DFT results

Crystal; Space group; System; Functional; Remark; Result; measured
SnPtS4; #164; -; DFT-LDA; -; directional harmonic mean hole mass ⟨1/mh*⟩⁻¹ 1.295 m₀; -
Al3PAs2; #156; (0001) plane strained biaxially by +1%; GGA-PBEsol; -; "strain energy per atom 2.200 meV atom⁻¹; mean biaxial stress (tension positive) 1.623 GPa"; -
AgCuGa2Se4; #82; (001) plane strained biaxially by +2%; GGA-PBE; -; "strain energy per atom 3.575 meV atom⁻¹; mean biaxial stress (tension positive) 1.175 GPa"; -
Ga5AlN6; #156; (0001) plane strained biaxially by -1.2%; MACE-MPA-0 (machine-learned potential); -; cell volume per atom 11.3 Å³/atom; -
IrCu2Al3; #65; under biaxial strain of +3.6% in the (001) plane, other dimensions fixed; r²SCAN; -; "average nearest-neighbor distance ⟨dNN⟩ 2.622 Å; minimum first-shell distance around Al 2.615 Å; longest center-to-vertex distance in the Al coordination polyhedron 3.077 Å"; -
AuInSeTe; #160; -; SevenNet-0 (machine-learned potential); -; "elastic constant C44 3.34 GPa; Hill-averaged Poisson ratio 0.370; longitudinal wave velocity of the polycrystalline aggregate 2.200 km/s; transverse sound velocity vt of the polycrystalline aggregate 0.999 km/s; ΘD (elastic) 106.2 K"; -
ordered Ge0.3Si0.7; #8; (100) plane strained biaxially by +2%; DFT-LDA; doubtful: the gap is so narrow that the bands may be inverted; average electron effective mass 0.27 m₀; -
cubic strontium stannate; -; uniaxially strained by +2% along [111]; GGA-PBE; -; cell volume per atom 14.0 Å³/atom; unstrained SrSnO3 (Pnma): volume 13.07 Å³/atom (diffraction)
MgZnO2; Cm; -; GGA-PBEsol; -; average electron effective mass 0.26 m₀; -
tin ditelluride; #227; -; PBEsol+SOC; -; mean density of states in a window of roughly ±0.4 eV centred on EF 0.611 states/eV per atom; -
alpha-quartz silica; -; uniaxially strained by -1% along [11-20]; GGA-PBEsol; -; "a-axis lattice constant 4.952 Å; c 5.457 Å; calculated density 2.598 g/cm³; average nearest-neighbor distance ⟨dNN⟩ 1.621 Å; minimum first-shell distance around Si 1.620 Å; longest center-to-vertex distance in the Si coordination polyhedron 1.625 Å"; "unstrained SiO2 (low quartz (α-quartz), P3121): a = 4.913 Å; unstrained SiO2 (quartz, P3121): density 2.66 g/cm³ (specific gravity)"
ordered Mg0.2Cd0.8O; #160; -; SevenNet-l3i5+D3(BJ) (machine-learned potential); -; softest optical mode frequency at q = 0 (negative if unstable) 30.19 cm-1; -